According to PET-OMat-S (machine-learned potential), Pb5S4Se2Sn (P1, no. 1) (remark: without LO-TO splitting) has a highest-frequency Γ mode without LO–TO splitting of 211 1/cm. According to PBEsol, N3Sc2Y (Immm, no. 71) (remark: without LO-TO splitting) has a highest-frequency Γ mode without LO–TO splitting of 549 1/cm. At the PBEsol level, ZnO (P42/mnm) (+3% biaxial strain in the (001) plane, other dimensions held) (remark: without LO-TO splitting) shows a highest-frequency Γ mode without LO–TO splitting of 536 1/cm. Measurements on unstrained ZnO (P63mc) find a highest zone-centre phonon of 551.7 cm⁻¹ (single crystal, 10 K, inelastic neutron scattering). At the r²SCAN level, θ-tantalum mononitride (remark: without LO-TO splitting) shows a highest-frequency Γ mode without LO–TO splitting of 548 1/cm.